First-principles data

2H-WTe2 (#194), (0001) biaxial strain, ε = -1.5% by r²SCAN -> calculated Eg^dir 1.253 eV
Ga3PAs2 (#119), at the lattice parameters of Al3PAs2 by mBJ -> calculated Eg^dir 1.695 eV
In2PBr (Pmn21), -1.5% uniaxial strain along [100] by r2SCAN+rVV10 -> calculated Eg^dir 1.345 eV
ZnMg3O4 (#221), (001) biaxial strain, ε = -1% by GW (G0W0 from PBE) -> calculated Eg^dir 5.247 eV
Hg3S2Te (#5), (100) biaxial strain, ε = +3.6% by PBE+D3 -> calculated Eg^dir 0.544 eV
tetragonal HfO2, [001] axis strained by +3%, remaining dimensions unchanged by r²SCAN -> calculated Eg^dir 4.974 eV; vs measured: unstrained HfO2 (monoclinic, P21/c): smallest direct gap 5.61 eV (powder, 300 K, diffuse reflectance)
CuSbBr2I2 (#10), at 1.5 GPa by HSE -> calculated Eg^dir 1.227 eV
ZnCdMgO3 (#8), (001) biaxial strain, ε = +0.5% by HSE06@PBE -> calculated Eg^dir 2.304 eV
SnPBr (#156) by TPSS -> calculated Eg^dir 1.232 eV
AlGaAs2 (#31) by HSE06@PBE -> calculated Eg^dir 1.643 eV
HfZrO4 (P21), +3.6% biaxial strain in the (010) plane by PBE0@PBE -> calculated Eg^dir 6.565 eV
spinel Ga2ZnO4 (#227) by HSE03 -> calculated Eg^dir 4.324 eV
Li6Hf2O7 (C2/c), +3% biaxial strain in the (001) plane, other dimensions held by GGA-PBE -> calculated Eg^dir 4.332 eV
ZrHfGe2O8 (#82) by GW (G0W0 from PBE) -> calculated Eg^dir 5.909 eV
Al2AsSb (#156), (0001) biaxial strain, ε = -1% by PBE+D2 -> calculated Eg^dir 0.383 eV
Li8PbO6 (R-3), +1.6% uniaxial strain along [0001], other dimensions held by GGA-PBE -> calculated Eg^dir 2.599 eV